Within MACE-MPA-0 (machine-learned potential), Ti₅WC₃ in P3m1 is found to have an enthalpy of formation of -0.60 eV/atom.
L10 CoPt (+2% uniaxial deformation along [001], cell otherwise fixed) was studied in GGA-PBEsol, where its net magnetization equals 1.12 μB/atom. Experiment gives unstrained CoPt (P4/mmm) a net moment of 1.2 μB/atom.
BeZnHgTe3 in Cc was studied in SCAN+rVV10, where its directionally averaged hole effective mass (harmonic mean) equals 0.241 m₀.
NbAu2Ag in P4/mmm was studied in GGA-PBEsol, where its enthalpy of formation equals -0.13 eV/atom.
LiAgSc₂Se₃Te in P1 was studied in GGA-PBEsol (remark: doubtful), where its directionally averaged hole effective mass (harmonic mean) equals 1.839 m₀.
Pb₂SnSSe₂ in P3̄m1 ((101̄0) in-plane biaxial strain of -1%) was studied in r²SCAN, where its volume equals 27.5 Å³ per atom.
WRu3Al2 in P4/mmm was studied in GGA-PBEsol, where its volume equals 13.7 Å³ per atom.
SrTaPt in P4/nmm was studied in LDA, where its calculated band-gap energy equals 0.00 eV.
Ta₃Pd in Cmmm was studied in MS-B86bl, where its DOS within ~0.2 eV of E_F equals 0.943 states/eV per atom and its mean Fermi speed equals 4.197 10⁵ m/s.
Within r²SCAN, Rh2Ni in Immm is found to have a bulk modulus B_0 of 264 GPa.
Within LDA, cobalt(II) telluride (CoTe) in P6₃/mmc (lattice fixed to that of CrTe) is found to have a calculated band-gap energy of 0.00 eV.
CuNiH₃ in Pm3̄m was studied in PET-OMat-S (machine-learned potential) (remark: without LO-TO splitting), where its highest phonon wavenumber at q = 0 (without LO–TO splitting) equals 1675 1/cm.